Calculated properties

r2SCAN gives rock-salt bismuth monoselenide a root-mean-square Fermi velocity of 10.61 10⁵ m/s, a plasma frequency along a of 8.70 eV, a plasma frequency along b of 8.70 eV and a plasma frequency along c of 8.70 eV. AMSET without the carriers' screening of phonons (r²SCAN's bands fitted to HSE06's, with spin-orbit coupling) gives half-Heusler NbCoGe (temperature: 300, bands: hse06, carriers: holes, doping: 19) a Seebeck coefficient with 10¹⁹ holes per cm³ at 300 K by AMSET of 413 μV/K, a peak power factor with holes at 300 K by AMSET of 102.1 μW/(cm K²), a peak power factor with holes at 300 K by AMSET along the best axis of 102.1 μW/(cm K²), a ratio of the best axis's peak power factor with holes at 300 K by AMSET to the worst axis's at that doping of 1.0 and a peak figure of merit with holes at 300 K for an assumed lattice of 1.24. r2SCAN predicts that BiCdSiS₄ (P4/nnc, No. 126) has an electronic permittivity of 5.95, a lowest optical vibration at Γ of 21 cm⁻¹, a highest vibration at Γ, with the longitudinal shift of 534 cm⁻¹, a lowest polar vibration of 47 cm⁻¹ and a static birefringence of 1.52. r2SCAN gives ZrMoC₂ (R3m, No. 160) (temperature: 300) a share of the heat-carrying phonons' scattering that is by four-phonon collisions at 300 K by the Boltzmann equation in r2SCAN of 2.0 %, a free path beyond which half of the heat is carried at 300 K by the Boltzmann equation in r2SCAN of 133.2 nm and a rise in the lattice thermal conductivity in r2SCAN at 300 K with one isotope of each element of 51.6 %. r2SCAN gives Tl₂Ta₂SiBAsO₁₂ (P2₁2₁2₁, No. 19) a calculated band gap of 4.3 eV. a photodiode's simulation (drift-diffusion from r²SCAN and HSE06, with an input set by hand) predicts that Ru₄Te₇Se (R3, No. 146) (wavelength: 670, thickness: 2500, diameter: 30, bias: 5, gap: HSE06, bands: semilocal, shift: 0.13) (remark: with an input set by hand) has a photodiode bandwidth of 7.30 GHz, a quantum efficiency at 670 nm of 98 %, a bandwidth-efficiency product of 7.16 GHz and a saturation current density of 1651.0 A/cm². r2SCAN gives RbNbO₃ (rubidium niobate) (P4mm, No. 99) a hydrostatic piezoelectric coefficient of 21.1 pC/N, a least principal strain coefficient in a field along the polar axis of -6.2 pC/N, a largest piezoelectric shear coefficient of 39.4 pC/N and a largest coupling of a shear thickness vibration of 12.6 %. DD-RSH-CAM with spin-orbit coupling predicts that AgBe₂AlTe₄ (I-4, No. 82) has a calculated excess of the least direct gap over the band gap by DD-RSH-CAM of 0.03 eV. r2SCAN gives cubic YOF (F-43m) an energy above competing phases of 47 meV/atom. r2SCAN gives La3IrO7 (Cmcm) a density of 7.50 g/cm³, an energy above competing phases of -3 meV/atom and a cohesive energy of 6.39 eV/atom. r2SCAN predicts that Ir₂Al₃ (Immm, No. 71) has a bulk modulus of 213 GPa. G0W0 from r²SCAN (with r²SCAN's spin-orbit coupling added) gives RbPbAu3Si2Te6 (P312) a calculated least direct gap by G0W0 with spin-orbit coupling of 1.83 eV and a calculated excess of the least direct gap over the band gap by G0W0 with spin-orbit coupling of 0.10 eV. r2SCAN gives GaCr₅Se₈ (C2/m, No. 12) a largest atomic moment of 2.96 μB, a magnetisation of 0.58 T and a lead of parallel spins over the best other order of 6 meV per magnetic atom. PBEsol gives Ta4Ge3As5 (P-42m) a density of 10.86 g/cm³, an energy above competing phases of 59 meV/atom and a states at Fermi level of 0.28 per eV per atom. Experimentally, Bi2O2(TeO3) (Aem2) has a band gap of 3.21 eV. r2SCAN predicts that Bi₂O₂(TeO₃) (Cm, No. 8) has a calculated band gap of 2.3 eV. Eliashberg theory (on r²SCAN's linear response, with PBEsol's spin-orbit correction) gives Ti₃Nb₃Sb₂ (R32, No. 155) (spin-orbit: if heavy) a coherence length without defects in r2SCAN, with any correction for spin-orbit coupling of 21 nm, a spread of the superconducting gap over the Fermi surface in r2SCAN, with any correction for spin-orbit coupling of 29 %, a product of λ and the phonons' mean square energy in r2SCAN, with any correction for spin-orbit coupling of 337 meV² and a thermodynamic critical field at 0 K of 143 mT. r2SCAN predicts that Cd₂OSe (I-42d, No. 122) has a net magnetic moment of 0.0 μB/atom. r2SCAN predicts that Zr₃BeB₅ (R32, No. 155) (spin-orbit: if heavy) has a phonon-limited resistivity at 300 K along the best direction in r2SCAN, with any correction for spin-orbit coupling of 7.07 μΩ cm, a ratio of the highest to the lowest resistivity by direction in r2SCAN, with any correction for spin-orbit coupling of 1.16, a phonon-limited resistivity at 77 K by Ziman's formula in r2SCAN, with any correction for spin-orbit coupling of 0.40 μΩ cm, a rise of the phonon-limited resistivity with temperature at 300 K in r2SCAN, with any correction for spin-orbit coupling of 0.504 % per K, a Drude lifetime of the electrons at 300 K of 23.8 fs and a plasma energy in r2SCAN of 5.27 eV. r²SCAN+rVV10 predicts that LiMg₂AlO₄ (Cmmm, No. 65) has a largest acousto-optic figure of merit for longitudinal sound of 0.36 10⁻¹⁵ s³/kg, a largest Brillouin figure n⁷p²/ρv of 0.7 10⁻⁹ m² s/kg, a change of the mean refractive index with pressure of -0.92 10⁻³ per GPa and a largest stress-optic coefficient of 2.73 per TPa. r2SCAN gives BaTi₂VCo₃Sb₄ (R3m, No. 160) a bulk modulus of 90 GPa. Measurements on BP (F-43m) find a thermal conductivity of 4.6 W/(cm K) (zincblende). HSE06 gives zinc-blende BP (F-43m) (temperature: 300) a lattice thermal conductivity in its best direction at 300 K by the Boltzmann equation in HSE06 of 555.09 W/(m K), a mean lattice thermal conductivity with one isotope of each element at 300 K by the Boltzmann equation in HSE06 of 628.21 W/(m K), a share of the heat-carrying phonons' scattering that is by four-phonon collisions at 300 K by the Boltzmann equation in HSE06 of 2.2 %, a free path beyond which half of the heat is carried at 300 K by the Boltzmann equation in HSE06 of 701.7 nm, a lattice thermal conductivity along a at 300 K by the Boltzmann equation in HSE06 of 555.09 W/(m K) and a lattice thermal conductivity along b at 300 K by the Boltzmann equation in HSE06 of 555.09 W/(m K). r2SCAN predicts that ReAlSi (101) (I4mm, No. 107) (remark: may be polar) has a surface energy of 2.7 J/m2. r2SCAN predicts that LuAlO₃ (LuAP) (Ia-3, No. 206) has a net magnetic moment of 0.0 μB/atom. r2SCAN predicts that V₃Mo₃C₅ (Cm, No. 8) has a volume of 10 Å³/atom. a photodiode's simulation (drift-diffusion, with HSE06's gap and AMSET on r²SCAN's bands) gives Pd₂P₃S (C2/c, No. 15) (wavelength: 630, thickness: 500, diameter: 5, bias: 0, gap: HSE06, bands: semilocal) a quantum efficiency at 630 nm of 99 %. r²SCAN+rVV10 gives Sb₂Br₅Cl (-111) (P1, No. 1) a surface energy of 0.1 J/m2. r2SCAN gives K₂YO₂ (P-3m1, No. 164) a net magnetic moment of 0.0 μB/atom. r²SCAN+U predicts that SrMnO3 (Pm-3m) has a shear modulus of 129 GPa and a Young's modulus of 314 GPa. r²SCAN+rVV10 with independent particles and HSE06's gap, where absorption reaches 1 per μm predicts that Lu₂ZnS₄ (P-3m1, No. 164) (gap: HSE06, wavelength: 589, thickness: 500) (remark: 1.35 eV above the gap) has a photon energy at which absorption reaches 1 per μm of 3.23 eV. r²SCAN+rVV10 predicts that (B₂P₃H₁₂)(BF₄) (P1, No. 1) has a shear modulus of 3 GPa and a Young's modulus of 9 GPa. In the lab, MoO3 (Pnma) shows a refractive index of 2.3. r²SCAN+U with independent particles and G0W0's gap, at long wavelengths gives MoO3 (R3c) (gap: G0W0, wavelength: 193, thickness: 500) a long-wave refractive index by independent particles of 2.30 and a long-wave birefringence by independent particles of 0.288. r2SCAN gives La2O2(O2) (C2/m) a shear modulus of 53 GPa and a Young's modulus of 141 GPa.